[AFQMC] NaO₂Sb [C2/c]: crystal binding energy relative to isolated atoms = 3.964 eV atom⁻¹
[PET-OMAD-S (machine-learned potential)] Ag₂BaCaCu₂ [P3̄m1]: elastic tensor component C44 = 17.55 GPa, VRH Poisson's ratio = 0.323, isotropic aggregate V_P = 3.348 km s⁻¹, aggregate shear-wave velocity V_S = 1.713 km s⁻¹, θ_D from the mean sound velocity = 200.8 K
[optPBE-vdW] BeAlSiP3 [Cc] (remark: doubtful): effective mass of electrons = 0.43 m₀
[PET-OMAD-S (machine-learned potential)] Al₃AsP₂ [Pmn2₁]: ΔH_f = -0.52 eV atom⁻¹
[vdW-DF-C09] 1T-PdSe₂, at 4 GPa: volume = 19.1 Å3/atom [lab value: PdSe2 (Pbca) at ambient pressure: volume = 21.20 Å³/atom (diffraction)]
[TM] MgHfN2 [R-3m]: calculated E_g (direct) = 2.381 eV
[PET-OMAD-S (machine-learned potential)] N₆Ta₃TiV₂ [P6̄]: B_0 = 275 GPa
[Vashishta (force field)] wurtzite InP [P63mc], -0.75% uniaxial strain along [1-100]: lowest Γ-point phonon frequency excluding acoustic modes (imaginary reported as negative) = 77.75 1/cm
[PBEsol] CSi₃ [Imm2]: volume = 14.7 Å3/atom
[r2SCAN] AlGa₃In₂P₄Sb₂ [Cm]: density of electronic states g(E) within roughly 0.4 eV on either side of the Fermi level = 0.044 states/eV per atom, highest Γ-point phonon frequency of the simulation cell = 418.1 1/cm, alloy formation enthalpy from the Cm parent compounds InGa₂P₂Sb and InAl₂P₂Sb = 11.80 meV atom⁻¹
[PET-OMat-S (machine-learned potential)] Al₂La₂S₃Se [Pm]: Hill shear modulus = 36.64 GPa, Hill-averaged Young's modulus = 90.16 GPa, highest Γ-point phonon frequency of the simulation cell = 368.9 1/cm, VRH Poisson's ratio = 0.230, isotropic aggregate V_P = 4.720 km s⁻¹, aggregate shear-wave velocity V_S = 2.794 km s⁻¹
[r2SCAN] CNi₂ [I4/mcm] (remark: doubtful: two programs disagree under PBEsol): mass per unit volume = 8.266 g/cm3
[HISS+SOC] CdHgS₂ [Pmn2₁]: calculated bandgap = 1.58 eV
[GAM] LiIrS2 [P-3m1]: elastic tensor component C13 = 30.69 GPa, elastic tensor component C33 = 85.71 GPa, elastic tensor component C44 = 20.58 GPa, VRH Poisson's ratio = 0.271, isotropic aggregate V_P = 4.262 km s⁻¹, aggregate shear-wave velocity V_S = 2.389 km s⁻¹
[HSE06] NTi₂Zr [C2/m]: density of electronic states g(E) within roughly 0.4 eV on either side of the Fermi level = 0.357 states/eV per atom
[vdW-DF2] S₃Se₂Sn₃Te [P3m1]: calculated bandgap = 0.00 eV
[TM] Hf₂MgO₅ [Cmcm]: volume = 13.1 Å3/atom
[r2SCAN] Ag₂FrRbTe₂ [P3̄m1], at 4.5 GPa: lowest Γ-point phonon frequency excluding acoustic modes (imaginary reported as negative) = 50.48 1/cm
[RS-DDH] Al₂N₄ScY [C2/m]: calculated bandgap = 1.71 eV
[PBEsol] N₄NbVZr₂ [Pmm2]: room-temperature resistivity = 38.8 uOhm cm
[GLLB-SC] Sc3InN4 [Pm-3m], at 3 GPa: calculated bandgap = 1.79 eV
[r2SCAN+D3(BJ)+SOC] GePtTi [P6₃/mmc]: ΔH_f = -0.78 eV atom⁻¹
[HISS] InGa3N3As [Cm], +2% biaxial strain in the (010) plane: volume = 14.8 Å3/atom
[MS0] AlLuOY₂ [P4/mmm]: volume = 20.6 Å3/atom